Computed values

At the DFT-r2SCAN level, TaAu$_2$ (P6/mmm) shows a ΔE$_f$ of -0.1 eV per atom.
According to MACE-MPA-0 (machine-learned potential), Ba3Ca2Bi2O2 (P-4m2) has a ΔE$_f$ of -1.7 eV per atom.
At the PET-OMat-S (machine-learned potential) level, PdNiGe$_2$ (Pmc2$_1$) shows a ΔE$_f$ of -0.4 eV per atom.
At the DFT (LDA) level, Mg$_3$In$_2$ (P$\bar{3}$m1) (remark: doubtful: it includes the strain energy of another functional's geometry) shows a ΔE$_f$ of 0.0 eV per atom.
At the DFT-PBEsol level, ZrNiAgAl (P$\bar{3}$m1) shows a ΔE$_f$ of -0.4 eV per atom.
According to BEEF-vdW, MgZnSeS (Cc) has a ΔE$_f$ of -1.1 eV per atom.
At the optB88-vdW level, Na$_2$CuSnCl$_6$ (R3) (remark: doubtful: it includes the strain energy of another functional's geometry) shows a ΔE$_f$ of -1.4 eV per atom.
According to SCAN, CaZnOSe (P6$_3$mc) (remark: doubtful: it includes the strain energy of another functional's geometry) has a ΔE$_f$ of -2.0 eV per atom.
According to RPA@r2SCAN, B2AsP (Cm) has a ΔE$_f$ of -0.3 eV per atom.
At the r2SCAN+SOC level, Sr$_2$PtPd$_3$ (R$\bar{3}$m) shows a ΔE$_f$ of -0.7 eV per atom.
According to optPBE-vdW, RbAlPH (P6$_3$mc) has a ΔE$_f$ of -0.6 eV per atom.
At the DFT-PBEsol level, Sn$_2$Pb$_4$SiO$_8$ (I$\bar{4}$m2) shows a ΔE$_f$ of -1.5 eV per atom.
At the r2SCAN+rVV10 level, TaHf$_2$MoCo$_2$ (Fmm2) shows a ΔE$_f$ of -0.1 eV per atom.
At the PET-OMat-S (machine-learned potential) level, Ta$_5$NbS$_6$ (P$\bar{3}$1m) shows a ΔE$_f$ of -0.7 eV per atom.
According to DFT-r2SCAN, Sn$_7$S$_5$Se$_2$ (R$\bar{3}$m) has a ΔE$_f$ of -0.4 eV per atom.
According to DFT-PBEsol, NbTiSi (I4/mmm) has a ΔE$_f$ of -0.7 eV per atom.
At the rSCAN level, MgZrRuAg (P4mm) shows a ΔE$_f$ of -0.3 eV per atom.
According to PET-OMAD-S (machine-learned potential), CdP$_2$ (I4$_1$22) has a ΔE$_f$ of -0.1 eV per atom.
At the vdW-DF level, MgCd$_3$Te$_4$ (Amm2) shows a ΔE$_f$ of -0.6 eV per atom.
At the r2SCAN+rVV10+SOC level, Cs$_4$Au$_2$SbP (Amm2) shows a ΔE$_f$ of -0.6 eV per atom.
Measurements on MoS2 (P63/mmc) find a formation enthalpy of -276 kJ/mol, or -0.952 eV per atom. At the rVV10 level, 3R-MoS2 (R3m) shows a ΔE$_f$ of -1.0 eV per atom.
At the DFT-r2SCAN level, CrAu$_4$ (I4/m) (remark: not the ground state) shows a ΔE$_f$ of -0.1 eV per atom.
At the SevenNet-l3i5+D3(BJ) (machine-learned potential) level, LiSr2O6I (R-3) shows a ΔE$_f$ of -2.0 eV per atom.
At the BLYP level, PoAlGaS4 (I-4) (remark: doubtful: it includes the strain energy of another functional's geometry) shows a ΔE$_f$ of -0.7 eV per atom.
At the DFT-HSE06 level, TiNb2RuN4 (P-3m1) shows a ΔE$_f$ of -0.8 eV per atom.
At the BEEF-vdW level, Hg$_2$Ag$_3$ (C2/m) shows a ΔE$_f$ of 0.1 eV per atom.
According to DFT (LDA), Zr$_3$In$_2$Si (P4/mmm) has a ΔE$_f$ of -0.5 eV per atom.
At the DFT-HSE06 level, Sn$_5$GeSi$_3$C$_3$ (P31m) shows a ΔE$_f$ of 0.8 eV per atom.
At the DFT-r2SCAN level, NaYS$_2$ (I4$_1$/amd) shows a ΔE$_f$ of -2.1 eV per atom.
At the DFT-PBEsol level, Ni$_3$In$_2$Au (P6/mmm) shows a ΔE$_f$ of 0.0 eV per atom.
According to DFT-PBEsol, Ge$_5$SiN$_8$ (F$\bar{4}$3m) has a ΔE$_f$ of -0.2 eV per atom.
According to PET-OMat-S (machine-learned potential), Zr$_4$TiAg (P4/mmm) has a ΔE$_f$ of 0.0 eV per atom.